According to LAK, SrPt2GaAl (space group I-4m2, #119) has a mean atomic volume of 20.6 Å3/atom.

At the MS2 level, Sr4SnP (space group P4/mmm, #123) shows a mean atomic volume of 37.0 Å3/atom.

At the OFR2 level, CaIr2C2 (space group Fddd, #70) shows a mean atomic volume of 14.0 Å3/atom.

At the DFT (r2SCAN) level, Cd3SSeTe (space group Cm, #8) shows a mean atomic volume of 29.6 Å3/atom.

According to DFT (r2SCAN), Sn5S4Se (space group I4/mmm, #139) has a mean atomic volume of 25.0 Å3/atom.

According to SCAN, BaCaGe2O6 (space group Fm-3m, #225) has a mean atomic volume of 11.3 Å3/atom.

At the optB88-vdW level, Li4Sr3SnGeN6 (space group Cm) shows a mean atomic volume of 14.2 Å3/atom.

According to DFT (r2SCAN), SrCa2Zn3 (space group P4/mmm) has a mean atomic volume of 26.0 Å3/atom.

At the MACE-MPA-0 (machine-learned potential) level, HfNbSi2C4 (space group P3m1, #156) shows a mean atomic volume of 13.0 Å3/atom.

According to TM, ZrCdIn2 (space group P4/mmm, #123) has a mean atomic volume of 21.0 Å3/atom.

At the DFT (PBEsol) level, Sr2AuO2Cl (space group R-3m, #166) shows a mean atomic volume of 21.6 Å3/atom.

At the PET-OMat-S (machine-learned potential) level, TiPd2Zn (space group I4/mmm, #139) shows a mean atomic volume of 14.9 Å3/atom.

At the DFT (PBEsol) level, Mg2HgZn2Se5 (space group R3m, #160) shows a mean atomic volume of 25.1 Å3/atom.

At the HSE06+D3(BJ) level, 1T-VS2 (space group P-3m1) (+2.4% uniaxial strain along [11-20]) shows a mean atomic volume of 16.7 Å3/atom.

At the PET-OMAD-S (machine-learned potential) level, Cs2RbTlCl4 (space group I4/mmm, #139) (uniaxial [001] strain of +2%) shows a mean atomic volume of 37.8 Å3/atom.

At the PBEsol+D3(BJ) level, TlNaAg2Se2 (space group P-3m1, #164) (remark: doubtful: it relaxed to a cell whose proportions differ from the given one's by over 8%) shows a mean atomic volume of 21.4 Å3/atom.

According to PET-OMat-S (machine-learned potential), Co2InB2 (space group Cmmm, #65) has a mean atomic volume of 10.4 Å3/atom.

At the MACE-MPA-0 (machine-learned potential) level, Zn5AuCu2 (space group I4/mmm) shows a mean atomic volume of 14.2 Å3/atom.

At the MACE-MPA-0 (machine-learned potential) level, MgZn3Zr4Rh4 (space group I4mm, #107) shows a mean atomic volume of 17.0 Å3/atom.

According to DFT (LDA), zinc-blende aluminum phosphide has a mean atomic volume of 20.0 Å3/atom.

According to PET-OMat-S (machine-learned potential), InBNAs (space group R3m, #160) has a mean atomic volume of 15.2 Å3/atom.

According to DFT (r2SCAN), InAsSSe3 (space group P1, #1) has a mean atomic volume of 29.1 Å3/atom.

According to mBEEF, BaHfN2 (space group I-42d, #122) has a mean atomic volume of 19.0 Å3/atom.

According to DFT (r2SCAN), VPd2Pt (space group P4/mmm, #123) ((100) biaxial strain, ε = -1.6%) has a mean atomic volume of 14.4 Å3/atom.

According to DFT (PBEsol), LiC2HO2 (space group P-1, #2) (uniaxial [100] strain of -1.5%) has a mean atomic volume of 9.7 Å3/atom. In the lab, unstrained LiC2HO2 (P-1) shows a volume of 9.79 Å³/atom (120 K, diffraction).

At the BEEF-vdW level, LuCuSi (space group P63/mmc, #194) shows a mean atomic volume of 17.7 Å3/atom. Experiment gives it a volume of 17.33 Å³/atom (diffraction).

According to DFT (r2SCAN), zinc-blende aluminum arsenide has a mean atomic volume of 22.9 Å3/atom. As measured, it has a volume of 22.67 Å³/atom (diffraction).

At the GFN1-xTB (tight binding) level, GeSi3 (space group Cmcm) (-1.5% biaxial strain in the (001) plane) shows a mean atomic volume of 22.1 Å3/atom.

According to rev-vdW-DF2, SrCaI4 (space group P2/m, #10) ((100) biaxial strain, ε = -1%) has a mean atomic volume of 42.5 Å3/atom.

According to HSEsol, Ge2SnS2Se (space group Cm) has a mean atomic volume of 22.1 Å3/atom.

According to r2SCAN+rVV10, NiAl4Si (space group P4/mmm, #123) has a mean atomic volume of 16.1 Å3/atom.

At the DFT (PBEsol) level, V2Cu2C (space group R-3m, #166) shows a mean atomic volume of 11.3 Å3/atom.